gamma-tungsten trioxide, +1.2% biaxial strain parallel to (100) / MACE-MPA-0 (machine-learned potential) (remark: doubtful) / strain-induced change in total energy: 1.759 meV/atom / direction-averaged in-plane stress σip (positive for tension): 2.256 GPa
O3-sodium cobalt oxide / revPBE / elastic constant C33: 213.6 GPa / elastic constant C44: 69.65 GPa / Poisson's ratio (Hill): 0.243 / aggregate compressional wave velocity VP: 7.235 km/s / S-wave velocity of the polycrystalline material: 4.213 km/s / Debye temperature derived from elastic moduli: 647.5 K
AuYS₂ in P3m1 / PBE+D3(BJ) (remark: doubtful: the gap is so narrow that the bands may be crossed or inverted) / calculated electronic band gap: 0.0 eV
wurtzite aluminum antimonide in P6₃mc / PBE0 / calculated electronic band gap: 2.2 eV [experiment: AlSb (zincblende, F-43m): band gap 1.58 eV (300 K)]
Ga4PAs3 in P3m1 / PET-OMat-S (machine-learned potential) / V/N: 23 Å^3/atom
AlB₂P₃ in P3m1, -0.5% axial strain in the [0001] direction / GLLB-SC / calculated Eg^dir: 1.959 eV
GeSi₃ in P4̄m2 / vdW-DF2 / V/N: 23 Å^3/atom
W3MoS8 in P-6m2, +1% uniaxial strain along [1-100] / PBE+D3(BJ) / calculated Eg^dir: 1.451 eV [experiment: Mo0.25W0.75S2 (alloy, P63/mmc): optical gap 1.9 eV (1 layer, reflectance contrast at room temperature)]
ruthenium (Ru) in Fm3̄m / LAK / V/N: 14 Å^3/atom [experiment: Ru (P63/mmc): volume 13.55 Å³/atom (diffraction)]
Al₂SeS, two-dimensional structure, in the unit cell of Ga₂SeS / PBEsol / ⟨dNN⟩: 2.354 Å / vertical height h between the lowest and highest atoms: 4.995 Å / ⟨dNN⟩ (Al site, 4-fold coordination): 2.435 Å
Cd5ZnS6 in P3m1, +1% biaxial strain in the (0001) plane, other dimensions held / revTPSS / calculated Eg^dir: 1.388 eV
silver carbonate (Ag₂CO₃) in C2/m / PBE / average electron effective mass: 0.51 mₑ
Au9InSn2 in P2, +3.6% biaxial strain in the (001) plane / r²SCAN / distance from In to its farthest first-shell neighbor: 3.235 Å / perpendicular strain ε⊥ along the (001) normal: -5.321 %
In₂GaN₃ in Cm / PBE / calculated electronic band gap: 0.2 eV
InAl5N5Sb in P3m1 / MACE-MPA-0 (machine-learned potential) (remark: without LO-TO splitting) / highest Γ-point phonon frequency: 809 cm-1
Li₁₂Mn₄SO₁₁ in Amm2 / MACE-MPA-0 (machine-learned potential) (remark: not the ground state; without LO-TO splitting) / highest Γ-point phonon frequency: 664 cm-1